Computed values

| compound | space group | case | functional | remark | result | measured |
|---|---|---|---|---|---|---|
| Ti3Au | P4/mmm | +1% biaxial strain in the (001) plane | LDA+SOC | - | mean density of states in a window of roughly ±0.2 eV centred on EF 1.026 states/eV per atom; average Fermi velocity 1.991 10⁵ m/s | - |
| HfTi₂Fe₆Sn₃ | Immm, no. 71 | - | LDA | doubtful: it includes the strain energy of another functional's geometry | ΔE_mix vs. Fm3̄m TiFe₂Sn and Fm3̄m HfFe₂Sn 7.565 meV atom⁻¹ | - |
| L12 TiZn3 | Pm-3m | - | PBEsol | - | mean atomic volume 14.3 Å³/atom | volume 15.20 Å³/atom (diffraction) |
| Rh2AgCu3 | P4/mmm | - | AM05 | - | net magnetization 0.11 Bohr magnetons per atom | - |